When a (110)-oriented surface of WGeSi in I4mm (4.6 Å film) is calculated with rev-vdW-DF2 (remark: doubtful: it includes the strain energy of another functional's geometry), the surface energy is 2.1 J/m².

We ran HSEsol on YSc2In2N5 in R3m and found that its calculated widest gap near the Fermi level is 2.207 eV and its calculated gap between filled and empty levels is 2.207 eV.

We ran PBE+D3(BJ) on NaLiS2 in P3m1 (remark: doubtful: it includes the strain energy of another functional's geometry) and found that its formation energy is -1.0 eV per atom.

We ran mBJ on Si2Te3S in C2 and found that its calculated band gap is 1.7 eV.

When the (001) surface of Cu2Sb-type MnAlGe in P4/nmm (11.7 Å film) is calculated with PBEsol, the work function is 4.6 eV.

We ran PBE on a (311)-oriented surface of vanadium in Im-3m (6.8 Å film) and found that its work function is 3.8 eV. When V (Im-3m) is measured, the work function is 4.3 eV.

We ran LAK on the (100) surface of NaNO2 in Imm2 (7.1 Å film) (remark: doubtful: it includes the strain energy of another functional's geometry) and found that its surface energy is 0.3 J/m².

When an isolated sheet of Bi2Sb2S3Te3 in C2/m (1 layer) is calculated with PBE+D3(BJ), the electron affinity is 4.7 eV.

When a (100)-oriented surface of Cu3Al in Pmmn (6.4 Å film) is calculated with SevenNet-0 (machine-learned potential), the surface energy is 1.2 J/m².

We ran LDA on neutral antisite zirconium on the hafnium sublattice in Hf2Zr2SnS10 in P-3m1 (45-atom cell) (remark: doubtful) and found that its calculated widest gap near the Fermi level is 0.604 eV.

When a substitutional silver impurity at the magnesium site (site 3 of 3) in Mg3ZnF8 in Pmmm (1 in 9) is calculated with PBE, the net spin moment of the cell is 1 μB and the largest spin moment on one atom is 0.595 μB.

We ran PBEsol on a (11-20)-oriented surface of InAlN2 in P3m1 (8.3 Å film) and found that its calculated smallest direct gap is 1.036 eV. Measurements on Al0.5In0.5N (alloy, wurtzite, P63mc) find an optical gap of 2.56 eV (film, sputtered on sapphire, degenerate n-type 10^20-10^21 cm-3, Burstein-Moss shifted).